PBE run on scandium indium nitride (Sc₇InN₈) (space group #166) finished: lattice parameter a = 3.217 Å, cell parameter along the c axis = 62.76 Å, theoretical density = 4.796 g cm⁻³, average nearest-neighbor distance = 2.265 Å
LDA run on Cu-Al compound CuAl (space group #221) finished: N(E) within ~0.2 eV of E_F = 0.306 states/eV per atom, average Fermi velocity = 9.003 10⁵ m/s, elastic stiffness c11 = 133.2 GPa, elastic stiffness c12 = 141.5 GPa, elastic stiffness c44 = 55.53 GPa
r²SCAN run on MgSnGe₂N₄ (space group #8), at 20 GPa (remark: doubtful) finished: hole effective mass (harmonic mean over directions) = 0.731 m_e
PBE+D3(BJ) run on simple cubic arsenic finished: polycrystalline P-wave velocity = 4.797 km s⁻¹, speed of sound (shear waves, polycrystal) = 2.590 km s⁻¹, θ_D from elastic constants = 320.1 K [measured: As (R-3m): Debye temperature 282 K (compiled low-temperature limit)]
PBEsol run on lanthanum platinum antimonide (LaPtSb) (space group #216) finished: Poisson's ratio ν_H in the Hill approximation = 0.347, polycrystalline P-wave velocity = 3.792 km s⁻¹, speed of sound (shear waves, polycrystal) = 1.836 km s⁻¹, θ_D from elastic constants = 208.0 K
r²SCAN run on Ga₄AsSb₃ (space group #215) finished: V/N = 27.3 A^3/atom
PBE run on scandium indium aluminum nitride (Sc₃InAlN₅) (space group #15) finished: theoretical density = 5.119 g cm⁻³, average nearest-neighbor distance = 2.177 Å, lattice parameter a = 5.519 Å, b lattice parameter = 15.73 Å, cell parameter along the c axis = 5.497 Å, β (conventional cell) = 109.5 degrees
PBEsol run on Al6Sb5As (space group Pm) finished: theoretical density = 4.150 g cm⁻³, average nearest-neighbor distance = 2.600 Å, lattice parameter a = 7.452 Å, b lattice parameter = 4.309 Å, cell parameter along the c axis = 10.54 Å, β (conventional cell) = 90.06 degrees
PBEsol run on W₂Mo₂BP (space group #4), +1.5% uniaxial strain along [100] finished: N(E) within ~0.4 eV of E_F = 0.551 states/eV per atom, strain energy per atom = 3.377 meV per atom, σ (uniaxial, tension positive) = 5.226 GPa
PET-OMat-S (machine-learned potential) run on manganese iron aluminum arsenide (MnFeAlAs) (space group #4) (remark: without LO-TO splitting) finished: ω_max(Γ) = 378 cm⁻¹
r²SCAN run on MoSSe, atomically thin sheet, +3% biaxial strain in its plane finished: frequency of the lowest Γ-point optical mode (negative values denote imaginary frequencies) = 200.0 cm⁻¹
r²SCAN run on ZrWSb2O2 (space group Cm) finished: N(E) within ~0.4 eV of E_F = 0.439 states/eV per atom